Simulation summary

1. tetragonal CoCu2(001) in I4/mmm, 5.5-Å-thick slab: GGA-PBEsol work function 4.86 eV
2. rhombohedral Bi(11-20) in R-3m, 13.6-Å-thick slab: GGA-PBEsol surface energy 0.49 J/m2; vs lab value: Bi (phase not stated): mean surface energy = 0.501 J/m² (509 to 518 K)
3. tetragonal Ta2W in P4/mmm: r2SCAN meta-GGA density of states within about 0.4 eV of the Fermi level 0.873 states/eV per atom
4. tetragonal ordered Ba0.5Sr0.25Ca0.25TiO3 in I4/mmm: GGA-PBEsol (remark: doubtful) hole mass (harmonic mean over directions) 1.093 m_e
5. rock-salt CaSe(110) in Fm-3m, 4.2-Å-thick slab: HSE06 hybrid DFT electron affinity 2.19 eV; vs lab value: CaSe (Fm-3m): electron affinity = 2.32 eV (temperature dependence of conductivity and thermionic emission)
6. tetragonal WSi2: optB88-vdW density of states within about 0.2 eV of the Fermi level 0.084 states/eV per atom
7. tetragonal ordered Sc0.6Al0.4N(110) in I4/mmm, 4.3-Å-thick slab: GGA-PBEsol electron affinity 2.37 eV
8. NaCl-type SnP, Bi_{Sn} center, sublattice concentration 1/16: GGA-PBE density of states within about 0.4 eV of the Fermi level 0.332 states/eV per atom